{"formula": "orthorhombic calcium tin sulfide CaSn2S5", "sg": "Pmmn, No. 59", "case": "neutral V_S (4-fold site), 32-atom cell", "xc": "HSE06+D3(BJ)", "computed largest spacing between adjacent energy levels near the Fermi level [eV]": 1.927, "computed energy of the lowest unoccupied state relative to the highest occupied state [eV]": 1.927}
{"formula": "MgCu2Zn10", "sg": "P-1", "xc": "PBEsol", "density of states within about 0.4 eV of the Fermi energy [states/eV per atom]": 0.278}
{"formula": "tetragonal iron thallium sulfide Fe2TlS2", "sg": "I4/mmm, No. 139", "experiment": "a = 3.755, c = 13.35 Å (X-ray diffraction)", "xc": "r2SCAN", "length of lattice vector a [Å]": 3.652, "cell length c [Å]": 13.06}
{"formula": "monoclinic ordered Al0.5In0.5B2NSb2", "sg": "Cm, No. 8", "xc": "r2SCAN", "average distance from Al to its 3 nearest neighbors [Å]": 2.020, "average distance from In to its 3 nearest neighbors [Å]": 2.312}